Computed values

formula & space group & case & theory & remark & result & expt. \\
\hline
ordered GaP0.75As0.25 & No. 8 & - & PBE+D3 & doubtful: it includes the strain energy of another functional's geometry & E_form -0.4 eV per atom & - \\
Ni-Ga-Sn compound Ni6GaSn & No. 187 & biaxially strained by +1.2% in the (0001) plane & PBE & - & a-axis length 5.276 angstrom; c 4.132 angstrom; crystal density 9.010 g/cm^3; mean NN distance 2.540 angstrom; shortest Ni–neighbor distance in the first coordination shell 2.504 angstrom; longest Ni bond length in the first coordination shell 2.773 angstrom & - \\
ordered In0.25Ga0.25Al0.5Sb & No. 156 & biaxially strained by -1% in the (0001) plane & PBE+D2 & doubtful: the gap is so narrow that the bands may be crossed or inverted & computed VBM–CBM gap 0.1 eV & - \\
antimony telluride & No. 166 & biaxially strained by -1.5% in the (0001) plane & PBE+D3(BJ) & - & ε_zz (z normal to the (0001) plane) 1.653 % & - \\
Ga8P7As & R3 & +1% biaxial strain in the (0001) plane & PBEsol & - & a-axis length 9.547 angstrom; c 11.50 angstrom; crystal density 4.661 g/cm^3; mean NN distance 2.342 angstrom; shortest P–neighbor distance in the first coordination shell 2.326 angstrom; longest P bond length in the first coordination shell 2.431 angstrom & - \\
Cs2ZrBr3I3 & R3m & +1% biaxial strain in the (0001) plane & r2SCAN & - & average volume per atom 43 Å³ per atom & - \\
silver copper oxide (AgCuO) & No. 67 & uniaxial strain ∥ [001]: +3.6% & PBE+D3 & - & strain-induced change in total energy 0.475 meV atom⁻¹; σ (uniaxial, tension positive) 0.359 GPa & - \\
CsPbBr3 & I4/mcm & - & HSE06@PBE & - & computed VBM–CBM gap 2.5 eV & - \\
HfCo2 & Fd-3m & - & r2SCAN & doubtful & magnetization M 0.7 μB per atom & - \\
scandium indium oxide (ScInO3) & No. 155 & biaxially strained by +2% in the (0001) plane & r2SCAN & - & a-axis length 5.532 angstrom; c 14.25 angstrom; crystal density 5.482 g/cm^3; mean NN distance 2.124 angstrom; shortest O–neighbor distance in the first coordination shell 2.101 angstrom; longest O bond length in the first coordination shell 2.287 angstrom & - \\
yttrium & No. 225 & external pressure of 6 GPa & PBE & - & average volume per atom 29 Å³ per atom & Y (P63/mmc) at ambient pressure: volume 33.01 Å³/atom (diffraction) \\
scandium bismuth aluminum oxide (ScBiAl2O6) & No. 121 & external pressure of 7.5 GPa & LDA & - & relative volume change -3.144 % & - \\
titanium iron oxide (TiFeO4) & No. 21 & uniaxial strain ∥ [110]: +1.5% & PBEsol & - & longest Ti bond length in the first coordination shell 1.981 angstrom; avg. transverse strain ε_T -0.574 % & - \\
Bi2NbS3 & P-3m1 & at 1 GPa & PET-MAD-S 1.6 (machine-learned potential) & doubtful: it relaxed to a cell whose proportions differ from the given one's by over 8% & average volume per atom 22 Å³ per atom & - \\
Ta3Ni4 & R-3 & - & PBE & - & crystal density 13.14 g/cm^3; mean NN distance 2.477 angstrom; a-axis length 11.58 angstrom; c 5.079 angstrom; average nearest-neighbor distance at the 10-coordinate Ta site 2.673 angstrom & - \\
Hf2CN & No. 166 & uniaxial strain ∥ [0001]: +1% & LDA & - & density of electronic states g(E) within roughly 0.2 eV on either side of the Fermi level 0.226 states/eV per atom; Fermi velocity averaged over the Fermi surface 9.062 10⁵ m/s; strain-induced change in total energy 1.450 meV atom⁻¹; σ (uniaxial, tension positive) 4.400 GPa & - \\